Crystal & Space group & Case & measured & Theory & Remark & Result \\
\hline
chalcopyrite silver gallium telluride & - & +1.5% equibiaxial strain in (001) & - & r2SCAN & - & hole effective mass m_h* harmonically averaged over directions 0.166 m0; strain energy E_s 1.903 meV per atom; average in-plane normal stress (+ tensile, − compressive) 0.677 GPa \\
La2TaNbO8 & C2 & -0.8% biaxial strain in the (100) plane & - & PBEsol & doubtful & CBM effective mass 1.34 m0 \\
orthorhombic GaMnNO & Pca2_1, No. 29 & with the lattice vectors of ZnGaNO & - & r2SCAN & - & ⟨d_NN⟩ 1.928 Å; ⟨d_NN⟩ (Mn site, 4-fold coordination) 2.038 Å \\
K3Ag2AuAs2 & C2/m & +2.4% biaxial strain in the (001) plane & - & r2SCAN & - & calculated direct gap E_g,dir 1.334 eV \\
monoclinic InCd2AgSe4 & Cm, No. 8 & - & - & B1WC & - & calculated direct gap E_g,dir 0.686 eV \\
Sr2CN2F2 & P-3m1 & - & - & HSE06 & - & atomic volume 17 Å³/atom \\
trigonal GaNi4Zr2Sb & P-3m1, No. 164 & - & - & HSE06 & - & formation energy from the elements -0.7 eV atom⁻¹ \\
Y3SbO6 & R-3 & - & - & PBEsol & doubtful & hole effective mass m_h* harmonically averaged over directions 2.078 m0 \\
tetragonal Pd8Mn & I4/mmm, No. 139 & -0.5% equibiaxial strain in (110) & - & HSE06 & - & electronic DOS in a window of about ±0.2 eV centered on the Fermi energy 0.432 states/eV per atom; spin polarization ratio near the Fermi energy -59.38 %; maximum site-projected spin moment 4.431 μ_B; strain energy E_s 0.468 meV per atom; average in-plane normal stress (+ tensile, − compressive) -0.999 GPa \\
hexagonal GaFe6Ge2 & P-62m, No. 189 & - & - & r2SCAN & doubtful: it relaxed to a cell whose proportions differ from the given one's by over 8% & atomic volume 13 Å³/atom \\
AlNb3 & Immm & - & AlNb3 (phase not stated): band gap = 0 eV (a metal, no gap) & r2SCAN & - & calculated energy band gap 0.0 eV \\
rhombohedral Mo3NbTa2 & R-3m, No. 166 & - & - & PET-MAD-S 1.6 (machine-learned potential) & - & C44 57.56 GPa; ν (Hill average) 0.368; longitudinal acoustic velocity (polycrystalline average) 4.572 km s⁻¹; transverse sound velocity v_t of the polycrystalline aggregate 2.091 km s⁻¹; θ_D from elastic constants 272.1 K \\
triclinic C5H5N3O & P-1, No. 2 & at 2 GPa & - & mBJ & - & calculated direct gap E_g,dir 3.543 eV \\
tetragonal Sn2Cd2STe3 & P4/mmm, No. 123 & - & - & PBEsol & - & atomic volume 27 Å³/atom \\
monoclinic CuNi2 & P2/m, No. 10 & - & - & PBEsol & - & atomic volume 11 Å³/atom \\
tetragonal Pt6CrMo & P4/mmm, No. 123 & +2% equibiaxial strain in (100) & - & r2SCAN & - & net magnetic moment μ 0.6 Bohr magnetons per atom \\
SrGeF6 & R-3 & - & - & HSE06 & - & CBM effective mass 0.61 m0 \\
cubic AuGeSb & F-43m, No. 216 & - & - & PBEsol & - & C44 16.61 GPa; ν (Hill average) 0.395; longitudinal acoustic velocity (polycrystalline average) 3.527 km s⁻¹; transverse sound velocity v_t of the polycrystalline aggregate 1.471 km s⁻¹; θ_D from elastic constants 174.4 K \\
rhombohedral TaZrHfTe6 & R3, No. 146 & - & - & TASK & - & electronic DOS in a window of about ±0.2 eV centered on the Fermi energy 0.424 states/eV per atom \\
hexagonal Mn3Ge & P6_3/mmc, No. 194 & - & a = 5.36, c = 4.32 Å (hexagonal DO19) & PBEsol & - & lattice parameter a 5.086 Å; c-axis length 4.106 Å; D_calc 8.573 g/cm3; ⟨d_NN⟩ 2.480 Å; minimum distance from Mn to its nearest neighbors 2.458 Å; longest Mn–neighbour distance in the first coordination sphere 2.627 Å \\
tetragonal NbNaCs2OF5 & I4mm, No. 107 & - & - & LDA & doubtful: the average over energy may be far from the value at the Fermi level itself, and can even change the other way & electronic DOS in a window of about ±0.2 eV centered on the Fermi energy 0.539 states/eV per atom \\
SrTaNO2 & P4mm & - & - & HISS+SOC & - & atomic volume 13 Å³/atom \\
p-chloranil (C6Cl4O2) & - & at 1.5 GPa & C6Cl4O2 (P21/c) at ambient pressure: highest zone-centre phonon = 1690 cm⁻¹ (powder, FTIR absorption) & rVV10 & without LO-TO splitting & ω_max(Γ) 1633 1/cm \\
orthorhombic perovskite cadmium titanate & Pnma, No. 62 & - & band gap = 2.8 eV (powder, diffuse reflectance) & HSE06 & - & calculated energy band gap 3.7 eV \\
rhombohedral Mo2Al2CrC5 & R3m, No. 160 & - & - & SevenNet-0 (machine-learned potential) & without LO-TO splitting & ω_max(Γ) 714 1/cm \\
VCrMnGe & F-43m & -1.2% uniaxial strain along [110] & - & r2SCAN & doubtful & atomic volume 12 Å³/atom \\
tetragonal hafnium germanate & I4_1/a, No. 88 & sheared by +2.25% between the [110] and [001] axes & - & HSE06+BSE & - & binding energy E_b of the lowest-energy direct exciton 0.447 eV; lowest bright exciton energy 5.930 eV; BSE refractive index at 589 nm 2.106 \\
orthorhombic InFe5 & Cmmm, No. 65 & - & - & MACE-MPA-0 (machine-learned potential) & - & VRH shear modulus G 66.92 GPa; Young's modulus (Voigt–Reuss–Hill average) 174.9 GPa; ν (Hill average) 0.307; longitudinal acoustic velocity (polycrystalline average) 5.413 km s⁻¹; transverse sound velocity v_t of the polycrystalline aggregate 2.857 km s⁻¹; θ_D from elastic constants 401.4 K \\
monoclinic TiWSr2O6 & C2/m, No. 12 & - & - & RPA@r2SCAN & - & formation energy from the elements -3.0 eV atom⁻¹ \\
SmCoGa & P4/nmm & - & - & PET-OMat-S (machine-learned potential) & - & bulk modulus K 55 GPa \\
trigonal SnV2ZrSe8 & P-3m1, No. 164 & without spin polarization & - & LDA & doubtful: it includes the strain energy of another functional's geometry & energy relative to the ferromagnetically initialized configuration 98.49 meV per V atom \\
orthorhombic Sn2AlIn2Mg & Ibam, No. 72 & - & - & HSE06 & - & calculated energy band gap 0.0 eV \\